Calculated properties

Crystal; Symmetry; Case; Method; Remark; Volume [Å³ per atom]; observed
MoAu6Al; P4/mmm; -; EAM (force field); not the ground state; 17.1; -
beta-NiAl; -; -; optB88-vdW; -; 12.0; volume = 11.96 Å³/atom (diffraction)
BaSrMo2O8; Pm; -; mBEEF; -; 17.1; -
NiSn; #194; -; BEEF-vdW; -; 17.9; volume = 18.18 Å³/atom (diffraction)
bixbyite In2O3; Ia-3; +1.5% biaxial strain in the (111) plane; r²SCAN; -; 13.3; unstrained In2O3 (Ia-3): volume = 12.94 Å³/atom (diffraction)
Pt5Zn; Cmmm; -; PBEsol; -; 14.7; -
Y2RuFeZn; #44; -; r²SCAN+rVV10; -; 19.5; -
Ag2HgSiSTe3; #8; -; PBEsol; -; 28.1; -
Ca2In2S5; #164; -1.6% biaxial strain in the (0001) plane; HSE06+D3; -; 24.7; -
Cu; #225; +1.5% biaxial strain in the (110) plane; r²SCAN; -; 11.6; unstrained Cu (Fm-3m): volume = 11.81 Å³/atom (diffraction)
Mg2SiGeP3Bi; #1; -; PBEsol; -; 23.6; -
Bi2Te2O7; #12; -; r²SCAN+rVV10; -; 16.1; -
BaSnZnSb2; #36; at 3 GPa; PET-OMAD-S (machine-learned potential); -; 27.7; -
Ta2VN3; Amm2; -; PBEsol; -; 9.9; -
FrRbAg2Te2; P-3m1; at 4.5 GPa; PBEsol; -; 30.6; -
TaAlB; #63; -; HSE06; -; 12.4; -
PbZrO3; Ima2; -; PBEsol; -; 15.2; PbZrO3 (Pbam): volume = 14.25 Å³/atom (300 K, diffraction)
CdZn4S3Se2; #160; -; PBEsol+D3(BJ); -; 20.9; -
Ba2SrWO6; Fm-3m; -; optB88-vdW; -; 16.3; -
ZrHfRu; #107; -; r²SCAN+SOC; -; 18.7; -
Mg4SSe3; #221; at 6 GPa; r²SCAN; -; 18.3; -
HgGe2Sn2Te5; #44; -; r²SCAN; -; 29.3; -
Pb2MgS3; P-3m1; -; mBEEF; -; 23.5; -
Mg2ZnS3; #164; -; PET-OMat-S (machine-learned potential); -; 17.5; -